First-principles data

Formula & Space group & Case & Theory & Result & measured \\
\hline
In3GaAs4 & R3m & - & B3LYP & calculated widest gap near the Fermi level 0.508 eV; calculated gap between filled and empty levels 0.508 eV & In0.75Ga0.25As (alloy, F-43m): band gap 0.57 eV (12 K, band-to-band photoluminescence peak) \\
hafnium titanate (HfTiO4) & P2/c, no. 13 & (001) facet, 10.1 Å slab & DFT-PBE & calculated band gap 2.25 eV & HfTiO4 (orthorhombic, Pbcn): optical gap 3.42 eV (film, annealed, indirect allowed transition, XPS Hf:Ti 0.38:0.62, optical absorption) \\